DFT results

compound & space group & system & functional & remark & result & experiment \\
\hline
Ga6N4PAs & P3m1 & - & N12 & - & shear modulus (Hill average) 66.20 GPa; Young's modulus (Hill average) 168.3 GPa; elastic constant C11 216.2 GPa; elastic constant C12 66.42 GPa; elastic constant C13 69.07 GPa; elastic constant C33 269.6 GPa & - \\
AlGa3Nb4 & Pmm2, orthorhombic & - & DFT-r2SCAN & - & bulk modulus 164 GPa & - \\
Ti4Pb2O9F2 & C2/m, monoclinic & -2% isotropic strain within the (010) plane & DFT-PBEsol & - & mean electron effective mass 1.61 electron masses & - \\
Pd2SrSi2 & P4/nmm, tetragonal & +1.12% [001]/[110] shear strain & HLE17 & - & density of states within about 0.2 eV of the Fermi level 0.453 states/eV per atom & - \\
BeZn5S4Te2 & P3m1 & - & DFT-r2SCAN & - & formation energy -0.8 eV per atom & - \\
Ga2Co2Ir2TiHf & P-4m2, tetragonal & - & mBEEF & - & computed band gap 0.0 eV & - \\
In2Zr5Ge & I4/mmm, tetragonal & - & PET-OMat-S (machine-learned potential) & - & volume 21 Å³ per atom & - \\
InAgIrMg & P-43m, cubic & - & MS2 & - & computed band gap 0.0 eV & - \\
In5As3S3 & Pmm2 & - & DFT-PBEsol & - & volume 28 Å³ per atom & - \\
rhombohedral BiBaO3 & R-3, rhombohedral & uniaxially strained by -3% along [0001] & DFT-HSE06 & - & lattice constant a 6.226 Å; lattice constant c 14.48 Å; density 8.080 g/cm³; mean distance to the nearest neighbour 2.246 Å; shortest distance from Bi to its first shell of neighbours 2.105 Å; longest distance from Bi to its first shell of neighbours 2.300 Å & unstrained BiBaO3 (R-3): a = 6.179, c = 15.039 Å (diffraction); unstrained BiBaO3 (orthorhombic): density 7.88 g/cm³ \\
La2SbSe & Imma, orthorhombic & - & DFT-r2SCAN & - & volume 32 Å³ per atom & - \\
Pb2Nb3 & P4/mbm, tetragonal & - & DFT-PBEsol & - & formation energy 0.4 eV per atom & - \\
Ba2SrI6 & P-62m & -0.8% uniaxial strain along [11-20] & DFT-HSE06 & - & computed band gap 3.8 eV & - \\
TaPbO3 & Pm-3m, cubic & - & DFT-HSE06 & - & density of states within about 0.4 eV of the Fermi level 0.354 states/eV per atom & - \\
AuTa4C2P & P-6m2, hexagonal & - & MS-PBEl & - & density of states within about 0.2 eV of the Fermi level 0.378 states/eV per atom & - \\
LaMnAl6 & P4/mmm & spins alternating (100) planes & DFT-HSE06 & doubtful: it includes the strain energy of another functional's geometry & energy relative to the ferromagnetic start 108.2 meV per Mn atom & - \\
Ba3Sc2Bi4 & C2/m & +1.5% biaxial strain in the (100) plane, other dimensions held & DFT-r2SCAN & - & hole mass (harmonic mean over directions) 0.542 m_e; energy relative to the unstrained cell 2.535 meV/atom; mean in-plane stress, positive in tension 0.788 GPa & - \\
La5P4Sb & R-3m & - & vdW-DF2 & doubtful: it includes the strain energy of another functional's geometry & formation energy -1.6 eV per atom & - \\
PbRbCl3 & R-3, rhombohedral & +0.8% isotropic strain within the (11-20) plane & DFT-r2SCAN & - & energy relative to the unstrained cell 0.104 meV/atom; mean in-plane stress, positive in tension 0.101 GPa & - \\
WV2CrN4 & P3m1, trigonal & P3m1 configuration, 14% heteroatomic pairs & MS0 & - & density of states within about 0.4 eV of the Fermi level 0.540 states/eV per atom & - \\
Cd2GeSe4 & Fmm2, orthorhombic & - & DFT-PBEsol & doubtful: it relaxed to a cell whose proportions differ from the given one's by over 8% & energy relative to the I-4 order 10.82 meV/atom & - \\
C18H16N2O4 & P-1 & - & HISS & - & computed band gap 3.7 eV & - \\
1T-NbSe2 & P-3m1, trigonal & +2.4% [11-20] uniaxial strain, lateral dimensions fixed & N12-SX & - & computed band gap 0.0 eV & unstrained NbSe2 (P63/mmc): band gap 0 eV (a metal, no gap) \\
Mn3Se4 & P63/m & - & PET-OMat-S (machine-learned potential) & - & elastic constant C44 11.70 GPa; Poisson's ratio (Hill average) 0.219; longitudinal speed of sound in a polycrystal 2.647 km/s; transverse speed of sound in a polycrystal 1.587 km/s; elastic Debye temperature 185.5 K & - \\
Pb4SnSe5 & R-3m, rhombohedral & - & PET-MAD-S 1.6 (machine-learned potential) & - & formation energy -0.6 eV per atom & - \\
AgBiF4 & Pmn21 & - & DFT-r2SCAN & - & computed band gap 2.5 eV & - \\
NiPO4 & I4_1/a, tetragonal & pressure: 6 GPa & HISS & - & largest spin moment on one atom 2.207 μB & - \\
Bi2Sr2O2Se3 & C2/m, monoclinic & -3% isotropic strain within the (001) plane & DFT-r2SCAN & - & mean electron effective mass 0.43 electron masses & - \\
RuAlO3 & Pm-3m, cubic & - & DFT-r2SCAN & doubtful & density of states within about 0.2 eV of the Fermi level 0.740 states/eV per atom & - \\
GaAu2Te3 & Cc, monoclinic & - & DFT-PBEsol & - & lattice constant a 7.566 Å; lattice constant b 13.14 Å; lattice constant c 7.513 Å; density 7.980 g/cm³; mean distance to the nearest neighbour 2.653 Å; β of the conventional cell 109.4 ° & - \\
IrMoTaMn & F-43m, cubic & - & MS-B86bl & doubtful & volume 15 Å³ per atom & - \\
Ru3WZr2Si3 & Amm2, orthorhombic & -3% isotropic strain within the (001) plane & SG4 & - & computed band gap 0.0 eV & - \\